Simulation summary

Compound & Space group & Case & Functional & Remark & Calculated electronic band gap [eV] & expt. \\
\hline
In2 La1 O6 Y1 & P3m1 & at a pressure of 6 GPa & HSE06@PBE & - & 2.93 & - \\
Al2 In1 O6 Sc1 & P2_1/c & +1% equibiaxial strain in (001), other strain components zero & DFT (PBE) & - & 1.78 & - \\
N2 Ti1 Zr1 & R-3m & -3.6% biaxial strain parallel to (0001) & DFT (LDA) & - & 0.00 & - \\
Al1 O3 Y1 & R-3c & +1% biaxial strain parallel to (0001) & HSE06@PBE & - & 6.95 & - \\
Cd1 Sb2 Sn1 & P3m1 & under uniaxial strain of +3% in the [0001] direction & vdW-DF-C09 & - & 0.00 & - \\
S3 Se3 Sn8 Te2 & Pm & under uniaxial strain of +3% in the [100] direction & HSE06@PBE & doubtful: the k-points may have missed a band edge, or a crossing of bands & 0.73 & - \\
HfVNbS6 & P3m1 & on the lattice of HfZrNbS6 & DFT (LDA) & - & 0.00 & - \\
P2 Te3 & Pnma & -3% equibiaxial strain in (100), other strain components zero & PBE+D3(BJ) & - & 0.00 & - \\
As1 Ga4 P1 Sb2 & P1 & P1 chemical order, 54% hetero-pairs & DFT (LDA) & - & 0.23 & - \\
SnSe2 & - & sheet & HSE06@PBE & - & 1.40 & - \\
Hf1 N5 Zr4 & R-3m & +1% biaxial strain parallel to (0001) & DFT (LDA) & - & 0.00 & - \\
ZrTe2 & - & sheet, +1% uniaxial strain along a shortest lattice vector, other dimensions held & DFT (LDA) & - & 0.00 & - \\
Al1 Ga3 N4 & P-43m & +2% equibiaxial strain in (001), other strain components zero & r²SCAN+D3(BJ) & - & 2.51 & Al1 Ga3 N4 (alloy, P63mc): band gap = 3.95 eV (film, 106 nm, 300 K, spectroscopic ellipsometry) \\
Pb4Sn3S5Se2 & R3m & - & LAK & - & 0.52 & - \\
TaW3Ag & Cm & - & DFT (PBEsol) & - & 0.00 & - \\
PtPdNi2 & R3m & - & DFT (LDA) & - & 0.00 & - \\
Si4 V1 W1 & Cmmm & under uniaxial strain of +0.5% in the [100] direction & DFT (LDA) & - & 0.00 & - \\
Hf4 N5 Zr1 & R-3m & -1.5% biaxial strain parallel to (0001) & DFT (PBEsol) & - & 0.00 & - \\
N3 Nb1 Ta2 & P6_3/mmc & - & DFT (PBE) & - & 0.00 & - \\
In4 S5 Se1 & C2 & - & HSE06@PBE & doubtful: the step to a band edge, which was taken from another method's bands, may not hold here & 1.32 & - \\
K1 La1 O6 Ti2 & Fm-3m & - & hybrid DFT (HSE06) & - & 3.23 & - \\
Ag1 Br2 F3 Na4 & Immm & - & PBE0+D4 & - & 3.70 & - \\
Hf1 O4 Sn1 & Cmmm & - & HSE06@PBE & - & 4.20 & - \\
Hf1 Li2 Mo1 O6 & R3 & -0.8% biaxial strain parallel to (0001) & hybrid DFT (HSE06) & - & 4.50 & - \\